DFT results

HISS+SOC gives BaAgZn2 in R-3m, no. 166 a mean density of states in a window of roughly ±0.2 eV centred on EF of 0.471 states/eV per atom and a mean Fermi velocity ⟨vF⟩ of 6.917 10⁵ m/s.
PBEsol gives Na5InO4 in P2/m a direction-averaged hole mass mh (harmonic mean) of 3.498 m_0, a polycrystalline shear modulus in the Voigt-Reuss-Hill approximation of 26.27 GPa, an isotropic Young's modulus in the Voigt–Reuss–Hill (VRH) scheme of 68.52 GPa, a Poisson's ratio (Hill) of 0.304 and a polycrystalline longitudinal sound velocity of 4.999 km s⁻¹.
r²SCAN+D3(BJ) gives Hf2TiTe6 in P-3m1, no. 164 a ρ of 7.333 g cm⁻³, an average nearest-neighbor distance of 2.842 Å, an a of 3.905 Å, a c lattice constant of 20.07 Å and a mean Te-site bond distance (CN = 3) of 2.842 Å.
HSE06+BSE predicts that Ba3SrHf4O12 in Amm2, no. 38 (+3.6% equibiaxial strain in (001)) has a n at 589 nm including e–h interaction of 2.166.
BLYP gives Ba2Zn2BiSbF2 in P4mm, no. 99 a ΔEf of -1.90 eV atom⁻¹.
HSE06 predicts that IrCu2 in P-3m1, no. 164 has a θD from the mean sound velocity of 363.1 K.
r²SCAN+SOC gives InSb3N2As2 in P3m1, no. 156 a theoretical energy gap of 0.23 eV.
HSE06 predicts that IrCuAl2 in P4/mmm has a theoretical energy gap of 0.00 eV.
r2SCAN predicts that SrSnPbTe3 in Imm2, no. 44 has a theoretical energy gap of 1.18 eV.
PET-OMat-S (machine-learned potential) predicts that Heusler VFe2Al has a ΔEf of -0.43 eV atom⁻¹.
PBEsol predicts that Rb2NaP in P63/mmc (+0.75% biaxial strain in the (0001) plane) (remark: without LO-TO splitting) has a maximum zone-center phonon frequency (no LO-TO splitting) of 171 cm^-1.
r2SCAN gives Ca2BiSbO6 in R-3 (at 2 GPa) an a of 5.853 Å, a c lattice constant of 14.02 Å, a ρ of 6.070 g cm⁻³, an average nearest-neighbor distance of 2.087 Å and a mean Ca-site bond distance (CN = 6) of 2.424 Å.
GFN1-xTB (tight binding) predicts that Al5PAs4 in I-4, no. 82 has a minimum optical phonon frequency ω_min at the Γ point (imaginary modes negative) of 88.58 cm^-1.
rVV10 predicts that P3S3O2 in I4/mmm has a volume of 15.2 Å^3/atom.
SevenNet-0 (machine-learned potential) gives BaRh3B2 in P6/mmm, no. 191 a bulk modulus B0 of 155 GPa.
r2SCAN predicts that Li2ThSnSe4 in P2/m (-1% biaxial strain in the (001) plane) has a volume of 24.7 Å^3/atom.
r2SCAN predicts that AgZn2AlTe4 in I-42m, no. 121 has a me* of 0.13 m_0.
PBE0-1/3 gives In3Al2GaSb6 in P31m, no. 157 (+1.5% equibiaxial strain in (0001)) a volume of 32.4 Å^3/atom.
HISS gives Hf3ZrTi2Au3Cu3 in Cmm2 (-1.2% uniaxial strain along [001]) a mean density of states in a window of roughly ±0.4 eV centred on EF of 0.395 states/eV per atom, a strain-induced change in total energy of 1.150 meV/atom and a tension-positive uniaxial stress of -1.782 GPa.
LDA gives Ga2AlAsSb2 in P3m1 (+1.5% uniaxial strain along [0001]) a mean density of states in a window of roughly ±0.2 eV centred on EF of 0.035 states/eV per atom, a strain-induced change in total energy of 1.953 meV/atom and a tension-positive uniaxial stress of 1.623 GPa.
PBEsol predicts that MnFe2Ni in I4/mmm (+1% biaxial strain in the (001) plane) (remark: doubtful) has an a of 3.489 Å, a c lattice constant of 7.081 Å, a ρ of 8.681 g cm⁻³, an average nearest-neighbor distance of 2.467 Å, a shortest Fe–neighbor distance in the first coordination shell of 2.467 Å and a distance from iron to the furthest atom in its first coordination sphere of 2.485 Å.
r2SCAN predicts that TiSeTe in P63mc has a mean density of states in a window of roughly ±0.2 eV centred on EF of 0.390 states/eV per atom.
GFN1-xTB (tight binding) predicts that InP in Cmc21 has a volume of 26.7 Å^3/atom. In the lab, InP (F-43m) shows a volume of 25.03 Å³/atom (diffraction).
PBEsol gives AlB4N5 in I-4, no. 82 (P = 2 GPa) a minimum optical phonon frequency ω_min at the Γ point (imaginary modes negative) of 452.2 cm^-1, an isotropic average of the lattice thermal conductivity tensor at 300 K of 192.1 W/mK, a κph(300 K) perpendicular to the c axis of 192.4 W/mK, a lattice thermal conductivity parallel to c (300 K) of 191.6 W/mK and a mean phonon thermal conductivity κph at 300 K, excluding phonon-isotope scattering of 207.6 W/mK.